DFT results

1. chalcopyrite cadmium tin diarsenide, +1.5% biaxial strain in (110), no Poisson relaxation: DFT-PBEsol reflectance (589 nm) 37.39 %, real refractive index (589 nm) 3.258, optical extinction coefficient at a wavelength of 589 nm 1.639, real refractive index (193 nm) 0.986, optical extinction coefficient at a wavelength of 193 nm 2.237 [experiment: unstrained CdSnAs2 (I-42d): refractive index 3.7 (experimental value quoted from a compilation)]
2. monoclinic Ag4SiCO6 in Pm: DFT-PBEsol reflectance (589 nm) 20.88 %, real refractive index (589 nm) 2.617, optical extinction coefficient at a wavelength of 589 nm 0.386, real refractive index (193 nm) 1.943, optical extinction coefficient at a wavelength of 193 nm 1.137
3. Ba2CuFeO3S in P4/nmm, -3.6% biaxial strain in the (100) plane, other dimensions held: DFT-PBEsol reflectance (589 nm) 23.34 %, real refractive index (589 nm) 2.835, optical extinction coefficient at a wavelength of 589 nm 0.294, real refractive index (193 nm) 2.049, optical extinction coefficient at a wavelength of 193 nm 1.111
4. trigonal Ta2ReS2Se4 in P3m1: MS0 reflectance (589 nm) 26.35 %, real refractive index (589 nm) 2.953, optical extinction coefficient at a wavelength of 589 nm 0.641, real refractive index (193 nm) 2.094, optical extinction coefficient at a wavelength of 193 nm 2.055